* MgV₂O₆ (C2/m, no. 12), ε_[100] = -2.4%, uniaxial: MACE-MPA-0 (machine-learned potential) (remark: doubtful: a label or description may not fit the structure that was computed) cell volume per atom 14.0 Å^3/atom [observed: unstrained MgV2O6 (C2/m): volume 11.28 Å³/atom (diffraction)]
* MgHf₂Ti (P4/mmm, no. 123): LDA cell volume per atom 19.7 Å^3/atom
* YZrCu₂Ge₂ (P6̄m2, no. 187): LDA cell volume per atom 16.7 Å^3/atom
* CuCdAs (P6₃mc, no. 186): LDA cell volume per atom 19.7 Å^3/atom